Computed values

crystal & space group & system & experimental value & theory & remark & result \\
\hline
Fe₄PtPdNi₂ & Pmm2, No. 25 & -4.5% biaxial strain in the (100) plane, other dimensions held & - & PBEsol & - & spin polarization near the Fermi level -19.81 %; largest on-site spin moment 2.592 Bohr magnetons; average in-plane stress (tensile positive) -25.16 GPa \\
HfVO4 & Pc & +0.75% biaxial strain in the (010) plane & - & PBEsol & - & a 4.930 Å; b 4.816 Å; c lattice constant 5.338 Å; theoretical density 7.739 g/cm^3; average nearest-neighbor distance ⟨d_NN⟩ 1.900 Å; minimum first-shell distance around Hf 2.027 Å \\
NiAs-type CrTe & P6₃/mmc, No. 194 & -1.2% biaxial strain in the (11-20) plane & unstrained CrTe (NiAs type, P63/mmc): ordered moment 2.45 μB (for Cr) & PBEsol & - & DOS within ~0.2 eV of E_F 0.718 states/eV per atom; spin polarization near the Fermi level 38.05 %; largest on-site spin moment 2.920 Bohr magnetons; E_strain 1.874 meV per atom; average in-plane stress (tensile positive) -0.811 GPa \\
ordered Sn₀.₃₇₅Si₀.₆₂₅ & R3m, No. 160 & - & - & r²SCAN & doubtful: it includes the strain energy of another functional's geometry & E_form 0.16 eV/atom \\
ZrMo2NbN4 & Cmmm & on the lattice of ZrTi2NbN4 & - & LDA & - & calculated E_gap 0.00 eV \\
Zr4CN3 & Pmmm & on the lattice of Ti4CN3 & - & LDA & - & DOS within ~0.2 eV of E_F 0.249 states/eV per atom \\
TiSi3O8 & P3m1 & - & - & HSE06 & - & calculated E_gap 6.08 eV \\
W₃MoGeSi₇ & Pmm2, No. 25 & +2.25% shear strain between [001] and [010] & - & r2SCAN+rVV10 & - & DOS within ~0.4 eV of E_F 0.107 states/eV per atom \\
InGaAlP₃ & P3m1, No. 156 & - & - & MACE-MPA-0 (machine-learned potential) & - & stiffness matrix element C44 33.33 GPa; Poisson's ratio (Voigt–Reuss–Hill average) 0.296; Vickers hardness predicted by an empirical model 5.720 GPa; longitudinal wave velocity of the polycrystalline aggregate 5.928 km/s; transverse wave speed c_T in a polycrystalline solid 3.193 km/s; Debye temperature Θ_D from the average sound velocity 374.9 K \\
HfNiSi₄ & R-3m, No. 166 & - & - & PET-OMat-S (machine-learned potential) & - & Voigt–Reuss–Hill shear modulus 63.99 GPa; aggregate Young's modulus Y (VRH) 165.3 GPa; stiffness matrix element C11 201.9 GPa; stiffness matrix element C12 106.7 GPa; stiffness matrix element C13 71.17 GPa; stiffness matrix element C33 293.7 GPa \\
ordered Cd₀.₂₅Zn₀.₇₅S & Pm, No. 6 & - & - & PBEsol & - & theoretical density 4.426 g/cm^3; average nearest-neighbor distance ⟨d_NN⟩ 2.339 Å; a 6.340 Å; b 3.850 Å; c lattice constant 6.715 Å; β angle of the conventional unit cell 90.10 ° \\
VZn₃ & Pm-3m, No. 221 & -4.5% biaxial strain in the (001) plane & unstrained VZn3 (Pm-3m): volume 14.24 Å³/atom (diffraction) & PBE & - & volume per atom 13.3 Å³ per atom \\